DFT results

| Formula | Space group | System | Functional | Remark | Result | measured |
|---|---|---|---|---|---|---|
| Bi2Sb2SeSTe4 | Cm | sheet, 1 layer | DFT-LDA | - | calculated band gap 0.79 eV | - |
| MgVAsO₆ | Cm, monoclinic | - | DFT (PBEsol) | doubtful | hole effective mass (harmonic mean over directions) 5.604 m_0 | - |
| WMoSi₂C₄ | P3m1, trigonal | - | DFT-LDA | - | mean density of states in a window of roughly ±0.4 eV centred on EF 0.387 states/eV per atom | - |
| rutile germanium oxide | - | (101) surface, d_slab = 9.6 Å | DFT-LDA | - | calculated Eg (direct) 1.222 eV | bulk GeO2 (rutile, P42/mnm): band gap 4.6 eV (single crystal, spectroscopic ellipsometry) |